PBE predicts that MnCd₃ (P4/mmm, tetragonal) has a volume of 19.9 Å³ per atom.
PBE gives LiInTe2 (P-4m2) (remark: doubtful) an average high-frequency dielectric constant of 7.762.
MACE-MPA-0+D3(BJ) (machine-learned potential) predicts that Sc2InAlO6 (R3) has a Voigt–Reuss–Hill shear modulus of 86.39 GPa, a polycrystalline Young's modulus (Hill) of 223.6 GPa, a single-crystal elastic constant C11 of 322.3 GPa, a single-crystal elastic constant C12 of 152.3 GPa, a single-crystal elastic constant C13 of 110.2 GPa and a single-crystal elastic constant C33 of 258.1 GPa.
PBE predicts that MgB₂TiO₆ (R-3, rhombohedral) (+1.6% biaxial (11-20) strain at constant perpendicular cell length) has an E_strain of 4.204 meV/atom and a direction-averaged in-plane stress σip (positive for tension) of 4.834 GPa.
r2SCAN predicts that Ru₃Ir (P-3m1, trigonal) (under biaxial strain of +1% in the (11-20) plane) has a calculated electronic band gap of 0.00 eV.
PET-OMAD-S (machine-learned potential) gives TaSi₂C₃ (P3m1, trigonal) ([0001] axis strained uniaxially by +1.5%) a volume of 11.7 Å³ per atom.
LDA gives WMoN2 (P3m1) a unit-cell edge length a of 2.825 angstrom, a cell parameter along the c axis of 11.35 angstrom, a ρ_calc of 13.04 g/cm^3, an average nearest-neighbor distance ⟨dNN⟩ of 2.138 angstrom, a d_min(N–first shell) of 2.116 angstrom and a distance from nitrogen to the furthest atom in its first coordination sphere of 2.218 angstrom.
rVV10 predicts that SnMoS₃Se (P3m1, trigonal) (remark: without LO-TO splitting) has a top zone-centre optical mode of 333 1/cm.
PBE gives TiNbCo₂ (Pmm2, orthorhombic) a ρ_calc of 7.827 g/cm^3, an average nearest-neighbor distance ⟨dNN⟩ of 2.519 angstrom, a unit-cell edge length a of 2.788 angstrom, a lattice parameter b of 4.243 angstrom, a cell parameter along the c axis of 4.639 angstrom and a mean Nb-site bond distance (CN = 14) of 2.810 angstrom.
PBE+U predicts that Sr₆Mn₂Rh₃O₁₅ (R32, rhombohedral) has a magnetic moment per atom of 0.04 μ_B/atom.
LDA predicts that HfVO4 (Pc) (no spin) (remark: doubtful) has a density of states within about 0.4 eV of the Fermi energy of 0.575 states/eV per atom.
PBEsol gives hcp Li (P63/mmc) a volume of 20.1 Å³ per atom. As measured, it has a volume of 21.34 Å³/atom (78 K, diffraction).
PBEsol gives In₄Ga₃BN₈ (Pm, monoclinic) (remark: doubtful: it includes the strain energy of another functional's geometry) a ΔHf of -0.21 eV/atom.
PBEsol gives AlBiFe₂O₆ (R3, rhombohedral) (fixed ScBiFe₂O₆ cell) an average nearest-neighbor distance ⟨dNN⟩ of 1.984 angstrom and a mean Al-site bond distance (CN = 6) of 1.972 angstrom.
PBEsol predicts that Cs2AuAsCl6 (P4/mmm) (on the lattice of Cs2AuSbCl6) has an average nearest-neighbor distance ⟨dNN⟩ of 2.780 angstrom and a mean As-site bond distance (CN = 6) of 2.562 angstrom.
PBEsol gives L10 CoPt (P4/mmm, tetragonal) a density of states within about 0.2 eV of the Fermi energy of 1.100 states/eV per atom, an average band velocity magnitude at EF of 3.847 10⁵ m/s, a spin polarization near the Fermi level of -62.24 % and a maximum local spin moment of 1.800 μ_B. As measured, it has an ordered moment of 1.7 μB (for Co, on a powder).